DFT results

Task: estimate the HSE06 hybrid DFT result for CaHgO2 in P6_3/mmc (remark: without LO-TO splitting).
Answer: top zone-centre optical mode 746 cm-1

Q: What does AM05 give for CsCuS in Cmcm (remark: without LO-TO splitting)?
A: The top zone-centre optical mode is 426 cm-1.

Task: estimate the DFT (PBEsol) result for CsRbAuP in Ama2 (remark: doubtful).
Answer: ⟨ε_∞⟩ 7.173 and static refractive index n(0) averaged over directions 2.678

Q: What does HSEsol give for ZrSe2 in R-3m (under biaxial strain of +1.5% in the (0001) plane)?
A: The theoretical VBM–CBM gap is 1.1 eV.
As measured, unstrained ZrSe2 (1T, P-3m1) has a band gap of 1.2 eV.

Q: What does HSE06 hybrid DFT give for cubic perovskite CsTaO3?
A: The theoretical lowest direct band-gap energy E_dir is 3.069 eV.

Q: What does rSCAN give for CTe2 in Pa-3 (under an applied pressure of 6 GPa)?
A: The theoretical VBM–CBM gap is 0.4 eV.

Task: estimate the DFT (PBEsol) result for CaLa2TiO6 in R-3.
Answer: theoretical VBM–CBM gap 3.3 eV

Task: estimate the r2SCAN meta-GGA result for Zr2Pt2GaSb in I-42d (uniaxial strain ∥ [110]: +2.4%) (remark: doubtful).
Answer: ⟨ε_∞⟩ 16.35 and static refractive index n(0) averaged over directions 4.044